1. CuTePSe in No. 160: r²SCAN formation enthalpy 0.1 eV atom⁻¹
2. AgScSe2 (silver scandium selenide) in No. 156: HSE06 formation enthalpy -1.3 eV atom⁻¹
3. ZrIrSb (zirconium iridium antimonide) in No. 189: PET-MAD-S 1.6 (machine-learned potential) formation enthalpy -0.7 eV atom⁻¹
4. ZrSn2S6 (zirconium tin sulfide) in No. 162: MS2 (remark: doubtful: it includes the strain energy of another functional's geometry) formation enthalpy -0.9 eV atom⁻¹
5. Y2RePt3Si4 in P-4m2: HSE06 formation enthalpy -1.1 eV atom⁻¹
6. La-Ir-Sn compound LaIrSn2 in No. 63: r2SCAN+rVV10+SOC (remark: doubtful: it includes the strain energy of another functional's geometry) formation enthalpy -0.8 eV atom⁻¹
7. SrCu2SiS4 in No. 121: PBEsol formation enthalpy -0.9 eV atom⁻¹
8. PtNb2Se6 (platinum niobium selenide) in No. 12: r2SCAN+D3(BJ) formation enthalpy -0.7 eV atom⁻¹
9. CaNi2GeSi in No. 129: rVV10 formation enthalpy -0.5 eV atom⁻¹
10. Pb3SSe2 in C2/c: PBEsol formation enthalpy -0.5 eV atom⁻¹
11. WTi2S2Se4 in No. 156: SOGGA (remark: doubtful: it includes the strain energy of another functional's geometry) formation enthalpy -0.9 eV atom⁻¹
12. Ta-Nb-Ag-Co compound TaNbAgCo3 in No. 160: RPA@PBEsol (remark: doubtful: it includes the strain energy of another functional's geometry) formation enthalpy 0.2 eV atom⁻¹
13. InGa3AsSb3 in No. 25: PBEsol formation enthalpy -0.1 eV atom⁻¹
14. Nb2WCo4Ag in Pmmm: PBEsol formation enthalpy 0.1 eV atom⁻¹
15. HfCoC2 (hafnium cobalt carbide) in No. 129: SOGGA formation enthalpy -0.4 eV atom⁻¹
16. Cr-Mn-Ir-Ni compound CrMnIrNi in No. 47: r²SCAN (remark: not the ground state; doubtful) formation enthalpy 0.1 eV atom⁻¹
17. Mn-Co-In compound MnCo2In3 in No. 123: PBEsol formation enthalpy 0.1 eV atom⁻¹
18. P4Te3 in No. 166: rev-vdW-DF2 formation enthalpy 0.2 eV atom⁻¹
19. Mg4Nb2O9 in P321, P321 order with 8% unlike pairs: HSE06 formation enthalpy -2.8 eV atom⁻¹; vs experiment: Mg4Nb2O9 (P-3c1): formation enthalpy = -4424 kJ/mol, or -3.057 eV/atom (powder, DSC heat of reaction of MgO with Nb2O5)
20. C4H6N2Se2Ge in No. 59: rVV10 (remark: doubtful: it relaxed to a cell whose proportions differ from the given one's by over 8%) formation enthalpy 0.0 eV atom⁻¹
21. Co-Pt-Ni compound Co3Pt2Ni3 in No. 166: PBEsol formation enthalpy 0.1 eV atom⁻¹
22. Fe-Ni-Al compound FeNiAl2 in No. 123: r²SCAN formation enthalpy -0.5 eV atom⁻¹; vs experiment: AlFe0.5Ni0.5 (alloy, Pm-3m): formation enthalpy = -89 kJ/mol (high-temperature direct synthesis calorimetry)
23. Sr2Ni2As2N in No. 12: PBEsol formation enthalpy -0.7 eV atom⁻¹
24. Ir-Cu-Zn compound Ir2CuZn5 in No. 139: LDA (remark: doubtful: it includes the strain energy of another functional's geometry) formation enthalpy -0.2 eV atom⁻¹
25. Mg-Au-Al compound Mg3Au4Al in No. 139: r2SCAN+SOC (remark: doubtful: it includes the strain energy of another functional's geometry) formation enthalpy -0.6 eV atom⁻¹
26. Fe-Pt-Ni compound Fe7Pt2Ni5 in No. 123: LDA (remark: doubtful: it includes the strain energy of another functional's geometry) formation enthalpy 0.0 eV atom⁻¹
27. EuPtGe3 (europium platinum germanide) in No. 107: PBEsol formation enthalpy -0.7 eV atom⁻¹
28. Mo2Se3Te in P3m1: PET-OMat-S (machine-learned potential) (remark: doubtful: it includes the strain energy of another functional's geometry) formation enthalpy -0.6 eV atom⁻¹
29. TiWS2Se2 in No. 164: r2SCAN+D3(BJ)-ATM formation enthalpy -1.0 eV atom⁻¹
30. CuSbTe3 in No. 36: PBEsol formation enthalpy 0.0 eV atom⁻¹
31. NbVO5 in P4/nmm: PBEsol formation enthalpy -2.6 eV atom⁻¹
32. K2Au2TiSe4 in C222: PBEsol formation enthalpy -0.8 eV atom⁻¹